{"formula": "TaVS5", "sg": "Pm", "xc": "PBE", "D(E) averaged from about 0.2 eV below to about 0.2 eV above E_F [states/eV per atom]": 0.621, "spin polarisation in the vicinity of the Fermi level [%]": 27.91, "largest atomic spin magnetic moment [μB]": 0.341}
{"formula": "TaHf5", "sg": "P-62m", "xc": "LDA", "D(E) averaged from about 0.2 eV below to about 0.2 eV above E_F [states/eV per atom]": 1.218}
{"formula": "TaMo", "sg": "Pm-3m", "xc": "AM05", "D(E) averaged from about 0.2 eV below to about 0.2 eV above E_F [states/eV per atom]": 0.595}
{"formula": "HfSi", "sg": "Cmmm", "xc": "LDA", "D(E) averaged from about 0.2 eV below to about 0.2 eV above E_F [states/eV per atom]": 0.374}
{"formula": "SnSbF", "sg": "P-6m2", "xc": "WC", "D(E) averaged from about 0.2 eV below to about 0.2 eV above E_F [states/eV per atom]": 0.484, "mean magnitude of the group velocity on the Fermi surface [10⁵ m/s]": 6.898}
{"formula": "Co", "sg": "Im-3m", "xc": "rSCAN", "D(E) averaged from about 0.2 eV below to about 0.2 eV above E_F [states/eV per atom]": 0.934, "mean magnitude of the group velocity on the Fermi surface [10⁵ m/s]": 4.956, "spin polarisation in the vicinity of the Fermi level [%]": -73.60, "largest atomic spin magnetic moment [μB]": 2.097, "lab value": "Co (Im-3m): ordered moment 1.7 μB (film, for Co)"}
{"formula": "Pd2GeSi", "sg": "P2_1/m", "xc": "PBEsol", "D(E) averaged from about 0.2 eV below to about 0.2 eV above E_F [states/eV per atom]": 0.285}
{"formula": "NbMo", "sg": "Cmmm", "case": "-1.5% biaxial strain in the (100) plane", "xc": "PBEsol", "D(E) averaged from about 0.2 eV below to about 0.2 eV above E_F [states/eV per atom]": 0.590, "mean magnitude of the group velocity on the Fermi surface [10⁵ m/s]": 8.050, "strain energy [meV per atom]": 10.90, "average in-plane stress (tensile positive) [GPa]": -6.868}